Simulation summary

LiYF4 [I41/a] | PET-OMat, harmonic, on a structure that the potential relaxed and DFT didn't (remark: without LO-TO splitting) | highest-frequency Γ mode without LO–TO splitting: 442 cm-1; vs observed: highest zone-centre phonon = 447 cm⁻¹ (Raman)